wurtzite AlN, (10-10) surface, 8.1 Å thick / r²SCAN / calculated smallest direct gap: 3.091 eV [measured: bulk AlN (wurtzite, P63mc): band gap = 6.1 eV (0 K)]
Pb4S3Se (space group R-3m, #166), (11-20) surface, 10.5 Å thick / HSE03 / calculated smallest direct gap: 0.335 eV
zinc-blende SnC (space group F-43m), (110) surface, 9.0 Å film, hydrogen-capped / HSE06@PBE / calculated smallest direct gap: 2.503 eV
Pb2SSe (space group P3m1, #156), (11-20) surface, 10.1 Å thick / HSE06 / calculated smallest direct gap: 2.035 eV [measured: bulk PbS0.5Se0.5 (alloy, Fm-3m): band gap = 0.33 eV (300 K)]
wurtzite GaAs / PBE / calculated smallest direct gap: 0.387 eV [measured: GaAs (sphalerite, F-43m): band gap = 1.42 eV (298 K)]
HPbOBr (space group Pnma, #62), (100) surface, 3.6 Å thick / PBEsol / calculated smallest direct gap: 2.861 eV
MgCdZnO3 (space group P3m1, #156) / HSE06@PBE / calculated smallest direct gap: 1.966 eV
GeBiSbTe4 (space group P21/m) / HSE06@PBE / calculated smallest direct gap: 0.669 eV [measured: GeBiSbTe4 (trigonal, R-3m): band gap = 0.2 eV]
Al2SeS (space group R3m, #160) / r2SCAN+D4 / calculated smallest direct gap: 2.824 eV
Cd3SSeTe (space group Cm, #8) / HSE06 / calculated smallest direct gap: 1.304 eV
Rb2PtC2 (space group P-3m1, #164) / r²SCAN / calculated smallest direct gap: 1.208 eV
AuScSSe (space group P3m1, #156) / HSE06 / calculated smallest direct gap: 0.672 eV
InGaAlSb3 (space group Imm2), (010) surface, 8.9 Å film / HSE06@PBE / calculated smallest direct gap: 1.143 eV
ZrO2 (space group Pca21), (100) surface, 5.3 Å film / PBE0@PBE / calculated smallest direct gap: 6.383 eV [measured: bulk ZrO2 (monoclinic, P21/c): smallest direct gap = 5.3 eV (electron energy loss spectroscopy)]
Ge5S2Te3 (space group Cm), (010) surface, 4.0 Å film / PBEsol (remark: doubtful) / calculated smallest direct gap: 1.346 eV
galena (PbS) (space group Fm-3m, #225), (110) surface, 10.6 Å thick / HSE06 / calculated smallest direct gap: 0.495 eV [measured: bulk PbS (rocksalt, Fm-3m): smallest direct gap = 0.41 eV (300 K, direct)]
GeS2 (space group P42/nmc, #137), 2D slab, 2 layers thick / LDA / calculated smallest direct gap: 1.309 eV
WSSe (space group P-3m1), sheet, 2 layers / LDA (VWN) / calculated smallest direct gap: 1.771 eV [measured: WSSe (alloy, P63/mmc): optical gap = 1.77 eV (1 layer, micro-photoluminescence peak)]
WMoSe2Te2 (space group Pm, #6), 2D slab, 2 layers thick / PBEsol / calculated smallest direct gap: 1.169 eV
BaLi2GeS4 (space group I-42m, #121) / HSE06@PBE / calculated smallest direct gap: 3.262 eV [measured: band gap = 3.66 eV (tetragonal)]
wurtzite ZnSe (space group P63mc, #186), (11-20) surface, 10.1 Å thick / PBE / calculated smallest direct gap: 1.923 eV [measured: bulk ZnSe (wurtzite, P63mc): band gap = 2.8 eV]
WMoSe4 (space group C2/m) / HSEsol / calculated smallest direct gap: 1.772 eV [measured: WMoSe4 (alloy, P63/mmc): smallest direct gap = 1.56 eV (optical absorption at room temperature)]
Li2PtF6 (space group P42/mnm, #136), (001) surface, 18.3 Å thick / PBEsol / calculated smallest direct gap: 2.320 eV
Li3Cl2I (space group I4/mmm, #139), (100) surface, 9.7 Å thick / HSE06 (remark: doubtful: the cell's symmetry or starting geometry may have kept it from a lower structure) / calculated smallest direct gap: 3.852 eV
MgZnCl4 (space group C2/m, #12), 2D slab, 1-layer / PBEsol+D3 / calculated smallest direct gap: 4.752 eV
ZnTe (space group P6422, #181), (10-10) surface, 6.2 Å thick / HSE06@PBE / calculated smallest direct gap: 2.008 eV [measured: bulk ZnTe (zincblende, F-43m): band gap = 2.28 eV (300 K)]
lautite (CuAsS) (space group Pnma), (010) surface, 3.8 Å film / revPBE+D3(BJ) / calculated smallest direct gap: 0.281 eV
NaNbS2 (space group P63/mmc) / HSE06@PBE / calculated smallest direct gap: 1.834 eV
CaI2 (space group Pnnm, #58) / LDA / calculated smallest direct gap: 3.312 eV
α-PbO2-type SnO2 (space group Pbcn), (001) surface, 5.3 Å film / HSE06@PBE / calculated smallest direct gap: 2.158 eV [measured: SnO2 (Pbcn): band gap = 3.74 eV (film, optical transmission)]
MgTaNbO6 (space group P-421m, #113) / BLYP / calculated smallest direct gap: 2.455 eV
InAlN2 (space group Pna21, #33) / PBEsol / calculated smallest direct gap: 1.575 eV [measured: Al0.5In0.5N (alloy, wurtzite, P63mc): optical gap = 2.56 eV (film, sputtered on sapphire, degenerate n-type 10^20-10^21 cm-3, Burstein-Moss shifted)]